First-principles data

[r2SCAN meta-GGA] Co2MnSn [Fm-3m], (331) surface: surface energy σ = 1.96 J/m²
[HSE06+D3] Ga2As2H2ICl [R3m]: calculated E_gap = 1.41 eV
[r2SCAN meta-GGA] ordered Sn0.5Si0.5O2 [I41/amd]: optical dielectric constant calculated with r2SCAN = 3.59
[r2SCAN meta-GGA] InAl11O17 [P63/mmc], temperature: 300: isotopically pure average lattice thermal conductivity at 300 K (r2SCAN, BTE) = 6.94 W m-1 K-1, 4-phonon to total scattering rate ratio for heat-carrying modes (phonon BTE, r2SCAN, 300 K) = 11.0 %, phonon mean free path at which the normalized cumulative κL reaches 0.5 (BTE with r2SCAN, T = 300 K) = 18.6 nm
[r2SCAN+rVV10] RbGaTe2 [C2/m]: cell volume per atom = 36.5 Å³/atom
[r2SCAN meta-GGA] Al2Ti3Si2O13 [P312]: elastic shear modulus = 94 GPa, Young's modulus of elasticity = 242 GPa
[r2SCAN meta-GGA] Ba5In2Se6 [R-3m]: ΔHf = -1.91 eV atom⁻¹
[r2SCAN+rVV10] InSnBi [P63/mmc]: net magnetization = 0.00 μB/atom
[r2SCAN+rVV10 with the gap of HSE06, with independent particles] AgBi8Cu7O8Se2S6 [C2]: k_film(248 nm) = 1.59, refractive index n of the film at 248 nm = 2.78
[HSE06 hybrid DFT] Lu2ZnS4 [P-3m1]: calculated minimum direct band gap = 1.88 eV, calculated band gap with SOC = 1.82 eV [measured: Lu2ZnS4 (olivine type, Pnma): band gap = 3.7 eV]
[r2SCAN+U] MgMnF6 [R-3]: density ρ = 3.43 g cm⁻³, formation energy with respect to competing phases = -85 meV atom⁻¹ [measured: density = 3.39 g/cm³ (LiSbF6 type, X-ray density)]
[a learned potential, quasi-harmonic to first order, on a structure that the potential relaxed and DFT didn't] Fe2Co7Al2B8 [Immm]: direction-averaged linear CTE at 300 K (MLIP) = 7.9 10⁻⁶/K, average linear CTE (300–1000 K, MLIP) = 9.5 10⁻⁶/K, Grüneisen γ (300 K, ML potential) = 1.53, αV KT (300 K, ML potential) = 5.50 MPa/K, linear thermal expansion coefficient along the a axis at 300 K from a machine-learning potential = 5.9 10⁻⁶/K, linear thermal expansion coefficient along the b axis at 300 K from a machine-learned potential = 12.5 10⁻⁶/K
[r2SCAN0] Cs2GeO3 [Cmcm]: electronic part of the relative permittivity (εel) = 2.72, lowest optical phonon frequency ω_opt(Γ) = 56 1/cm, max. Gamma-point phonon frequency (incl. LO/TO splitting) = 896 1/cm
[r2SCAN+rVV10] AgCdGa6Te10 [C2]: density ρ = 5.78 g cm⁻³, formation energy with respect to competing phases = 23 meV atom⁻¹, cohesive energy Ec = 3.02 eV atom⁻¹
[r2SCAN+U] LaGdCuTiO6 [Pc]: elastic shear modulus = 72 GPa, Young's modulus of elasticity = 187 GPa
[r2SCAN meta-GGA] TcIrSi3 [Pbcn]: net magnetization = 0.00 μB/atom
[r2SCAN meta-GGA] VMn2Co3Ge2Si [Amm2]: density ρ = 7.41 g cm⁻³, formation energy with respect to competing phases = 23 meV atom⁻¹, cohesive energy Ec = 4.55 eV atom⁻¹, density of states at the Fermi level = 0.20 per eV per atom
[r2SCAN meta-GGA] BaPd5Sb4 [I-4]: elastic shear modulus = 15 GPa, Young's modulus of elasticity = 43 GPa
[HSE06 hybrid DFT] Ca3Cr2O8 [C2/c]: calculated E_gap = 2.44 eV
[Boltzmann equation in r2SCAN+U] MgVSiO4 [Imma]: wave-like tunneling fraction of the lattice thermal conductivity at 300 K from the Boltzmann transport equation with r2SCAN+U = 4.00 %, average phonon linewidth-to-frequency ratio at 300 K from the Boltzmann transport equation with r2SCAN+U = 0.70 %
[r2SCAN+rVV10] SiS2 [P42/nmc]: cell volume per atom = 20.9 Å³/atom [measured: SiS2 (I-42d): volume = 21.34 Å³/atom (diffraction)]
[r2SCAN+rVV10] VO(AsO4) [P4/n], temperature: 300: maximum directional lattice thermal conductivity at 300 K from the Boltzmann transport equation with r2SCAN = 11.59 W m-1 K-1, isotopically pure average lattice thermal conductivity at 300 K (r2SCAN, BTE) = 9.13 W m-1 K-1, 4-phonon to total scattering rate ratio for heat-carrying modes (phonon BTE, r2SCAN, 300 K) = 5.2 %, phonon mean free path at which the normalized cumulative κL reaches 0.5 (BTE with r2SCAN, T = 300 K) = 36.4 nm, lattice thermal conductivity along the a axis at 300 K from the Boltzmann transport equation with r2SCAN = 11.59 W m-1 K-1, lattice thermal conductivity along the b axis at 300 K (BTE, r2SCAN) = 11.59 W m-1 K-1
[G0W0 with the Bethe-Salpeter equation (from r2SCAN)] SrSeO3 [P21/m]: calculated Eg^opt (G0W0+BSE) = 5.48 eV, lowest G₀W₀-BSE excitation energy at Q = 0 = 5.48 eV, calculated exciton binding energy included in the optical gap = 0.89 eV
[HSE06 hybrid DFT] α-As4S4: calculated E_gap = 2.55 eV [measured: band gap = 2.4 eV (α-realgar)]